Simulation summary

- SrPbS2O6 (Pm): SevenNet-l3i5 (machine-learned potential) volume per atom 15 Å3/atom
- LaPd2Ge2 (I4/mmm): PBEsol volume per atom 19 Å3/atom
- PbHgTe2 (P3m1): r2SCAN+D3(BJ) volume per atom 38 Å3/atom
- CsK3P2O6F2 (Pmn21): SevenNet-0 (machine-learned potential) volume per atom 19 Å3/atom
- HfZrSnGeO8 (Pmmm): MACE-MPA-0 (machine-learned potential) volume per atom 12 Å3/atom
- ordered SnS0.5Se0.5 (Amm2): rev-vdW-DF2 volume per atom 25 Å3/atom
- CsBiF6 (R-3): LDA volume per atom 16 Å3/atom; vs experiment: volume 18.78 Å³/atom (diffraction)
- Sr2Pd4As2BiP (P4mm): PBE volume per atom 21 Å3/atom
- FeCu (P4/mmm): PBE volume per atom 12 Å3/atom
- CsGeBr2Cl (Cm): PBE volume per atom 37 Å3/atom
- hexagonal La2O2S (P-3m1): MACE-MPA-0+D3(BJ) (machine-learned potential) volume per atom 19 Å3/atom; vs experiment: volume 19.70 Å³/atom (diffraction)
- MnP2O6 (P-31m): MACE-MPA-0 (machine-learned potential) volume per atom 10 Å3/atom; vs experiment: MnP2O6 (C2/c): volume 12.59 Å³/atom (diffraction)
- ZrS2 (P-3m1): PBE+D3(BJ) volume per atom 22 Å3/atom
- M'-type YTaO4: PBE volume per atom 13 Å3/atom; vs experiment: volume 12.25 Å³/atom (diffraction)
- LiNbO3-type ZnTiO3 (R3c): PET-MAD-S 1.6 (machine-learned potential) volume per atom 10 Å3/atom
- Ag2InGaTe4 (I-4): PBEsol volume per atom 31 Å3/atom
- Ni3IrGe2Si2 (I4mm): CHGNet 0.3.0 (machine-learned potential) volume per atom 13 Å3/atom
- CeAgCuGe2 (I-4m2): PBE volume per atom 19 Å3/atom
- HfTaN2 (P-6m2): PBEsol volume per atom 11 Å3/atom
- GeSi5 (C2/m): LDA volume per atom 20 Å3/atom
- Cd2ZnSeTe2 (Imm2): r2SCAN volume per atom 31 Å3/atom
- Zr2Sn3S5Se5 (P3m1): PBE+D3(BJ) volume per atom 24 Å3/atom
- Cs4Si2AsP3 (Cm): MACE-MPA-0 (machine-learned potential) volume per atom 34 Å3/atom
- orthorhombic Ni2Si: PBE volume per atom 11 Å3/atom; vs experiment: volume 10.92 Å³/atom (diffraction)